Ir$_2$SnPb$_3$ in #224, under +3% shear between [001] and [110]
functional: PBEsol
calculated band gap: 0.00 eV

TiPd2 in Immm
functional: SCAN+rVV10
calculated band gap: 0.00 eV

Ba$_2$ZnCu in #123
functional: HSE06
calculated band gap: 0.00 eV

MgLu$_2$GeO$_6$ in #146, under biaxial strain of -1.2% in the (0001) plane
functional: HSE06
calculated band gap: 6.15 eV

SrMg$_2$As$_2$ in #12
functional: HSE06
calculated band gap: 1.95 eV

MgCd$_2$ZnO$_4$ in #74
functional: HSE06
calculated band gap: 1.93 eV

cadmium tin phosphide (CdSnP$_2$) in #122, keeping the ZnSnP$_2$ lattice
functional: TASK
calculated band gap: 2.10 eV
expt.: unstrained CdSnP2 (I-42d): band gap 1.17 eV

Cs$_2$Na$_2$ZrS$_3$Se in #1
functional: HSE06
calculated band gap: 3.95 eV

Ge$_2$Bi$_2$S$_5$ in #160
functional: HSE06
calculated band gap: 0.16 eV

ZrPt$_2$S$_2$Te$_4$ in #156, under biaxial strain of +2.25% in the (0001) plane
functional: HSE06
calculated band gap: 0.00 eV

TaVMoRu in #99, under biaxial strain of +1.5% in the (100) plane
functional: PBEsol
calculated band gap: 0.00 eV

TiNbCAs in #186
functional: HSE12+SOC
calculated band gap: 0.00 eV

NbMnRuIr in #216
functional: LDA
calculated band gap: 0.00 eV

Cd$_5$SSe$_2$Te$_2$ in #160
functional: HSE12s+SOC
calculated band gap: 0.00 eV

HfNbTiN3 in P312
functional: HISS
calculated band gap: 0.00 eV

Ga2AlAs3 in I-4m2, at 1.5 GPa
functional: TASK
calculated band gap: 2.16 eV